Formula; Symmetry; Case; Functional; Remark; Result; observed
Li2ZnB2O5; #4; -; an optimally tuned hybrid (PBE-based); -; "tuned percentage of short-range HF exchange 34.7 %; mean-square spread of the Wannier orbital chosen for optimal tuning 0.82 Å²"; -
Ra2UZrO6; #225; -; r²SCAN+U; -; magnetization M 0.0 μ_B/atom; -
pyrochlore gadolinium titanate; -; -; r²SCAN+U; -; volume 12 Å³ per atom; -
tetragonal TlInSe2; I4/mcm; -; PBEsol; -; computed minimum direct band gap 0.39 eV; smallest direct gap = 1.36 eV (TlSe type, single crystal, forbidden direct transition, extrapolated to zero pressure, optical absorption)
Li4MgNi3O8; #166; -; r2SCAN; -; formation enthalpy -1.8 eV atom⁻¹; -
La2MgBeS5; Cmc21; -; PBE; -; "mass density 4.18 g cm⁻³; signed distance to the hull of all other phases (positive above) 34 meV per atom; cohesive energy of the solid 4.97 eV atom⁻¹"; -
LaO (lanthanum monoxide); #166; -; PBE; -; "mass density 5.16 g cm⁻³; signed distance to the hull of all other phases (positive above) 130 meV per atom; cohesive energy of the solid 6.40 eV atom⁻¹; D(EF) 0.74 per eV per atom"; -
AgAlP2Se6; #163; gap: G0W0, wavelength: 475, thickness: 500; an independent-particle absorption spectrum (r²SCAN+rVV10, shifted to G0W0's gap); -; "computed absorption onset relative to the band gap 0.55 eV; RI at 475 nm 3.32; optical anisotropy Δn (475 nm) 0.926"; -
KNaTi2O4; R-3m; -; r2SCAN; -; volume 12 Å³ per atom; -
Y2NiAuAl6; #99; -; r2SCAN; -; volume 19 Å³ per atom; -
ZrNiAs; #189; -; r2SCAN; -; "mass density 8.04 g cm⁻³; signed distance to the hull of all other phases (positive above) 91 meV per atom; cohesive energy of the solid 5.28 eV atom⁻¹; D(EF) 0.83 per eV per atom"; -
Si3H8O(OH)2; #1; -; r²SCAN+D4; -; computed bandgap energy 6.2 eV; -
LaFeB4; #65; NSP calculation; r2SCAN; -; volume 11 Å³ per atom; -
Ag2Se (disilver selenide); #84; -; r2SCAN; -; volume 25 Å³ per atom; Ag2Se (P212121): volume = 19.86 Å³/atom (290 K, diffraction)
MgPd2Al2; #164; -; r2SCAN; -; magnetization M 0.0 μ_B/atom; -
UNi2H6; #191; -; r2SCAN; -; magnetization M 0.0 μ_B/atom; -
KU2O6; #100; -; r²SCAN+U; -; volume 17 Å³ per atom; -
KLi2DyI6; #146; -; r²SCAN+rVV10; 4f moments left out; magnetization M 0.0 μ_B/atom; -
Ba4PI4F; I222; -; HSE06; -; computed bandgap energy 1.8 eV; -
AlF3 (aluminum trifluoride); #65; compare: structure; RPBE against the same structure; -; DFT-RPBE total energy minus that of the lower structure reported for this attempt 23 meV per atom; -
Al17Mo4S32; P-42m; -; r2SCAN; -; "mass density 2.90 g cm⁻³; signed distance to the hull of all other phases (positive above) 54 meV per atom; cohesive energy of the solid 4.48 eV atom⁻¹"; -
ZnAl2Se4 (zinc aluminum selenide); #38; -; HSEsol; -; "computed minimum direct band gap 2.04 eV; mass density 4.39 g cm⁻³; signed distance to the hull of all other phases (positive above) 47 meV per atom"; ZnAl2Se4 (I-4): band gap = 3.52 eV (13 K, optical energy gap), density = 4.37 g/cm³ (direct experimental density, not x-ray)
WReO4; P2/c; -; r2SCAN; -; formation enthalpy -1.8 eV atom⁻¹; -
AgAl2Cl7; #9; -; r²SCAN+rVV10; -; volume 26 Å³ per atom; -